Calculated properties

## NbWCr2N2 (space group P4/nmm), -0.75% biaxial strain in the (100) plane
DFT-PBE results
cell length c: 14.56 Å
ρ$_{calc}$: 10.39 g/cm^3
mean nearest-neighbor separation: 2.057 Å
shortest N–neighbor distance in the first coordination shell: 1.970 Å
distance from nitrogen to the furthest atom in its first coordination sphere: 2.284 Å
ε$_{zz}$ (z normal to the (100) plane): 0.590 %

## WS$_{2}$, two-dimensional crystal, uniaxial strain ε$_{yy}$ = +1.6%, y in-plane and ⊥ shortest lattice vector
DFT-PBE results
EA: 3.98 eV

## simple cubic Bi
DFT-PBE results
average volume per atom: 35.1 Å³ per atom
measured: Bi (R-3m): volume = 35.07 Å³/atom (78 K, diffraction)

## Sn$_{3}$HfS$_{3}$Se$_{5}$ (space group Pm)
PBE+D3(BJ) results
heat of formation: -0.66 eV atom⁻¹

## ZrSiC$_{2}$ (space group P3m1), biaxially strained by -1.6% in the (0001) plane
DFT-r2SCAN results
lattice constant a: 3.257 Å
cell length c: 16.98 Å
ρ$_{calc}$: 4.575 g/cm^3
mean nearest-neighbor separation: 1.978 Å
shortest C–neighbor distance in the first coordination shell: 1.882 Å
distance from carbon to the furthest atom in its first coordination sphere: 2.213 Å

## cubic TiBaO$_{3}$, under uniaxial strain of +1% in the [110] direction
DFT-PBEsol results
remark: without LO-TO splitting
highest Γ-point phonon frequency: 468 cm^-1
measured: unstrained TiBaO3 (P4mm): highest zone-centre phonon = 519 cm⁻¹ (polycrystal, Raman)

## ZrTiSi4 (space group F222), +4.5% shear strain between [100] and [010]
DFT-PBE results
computed bandgap: 0.00 eV

## Al$_{3}$Cu$_{3}$AgPt$_{5}$ (space group P2/m)
MACE-MPA-0 (machine-learned potential) results
compression modulus: 182 GPa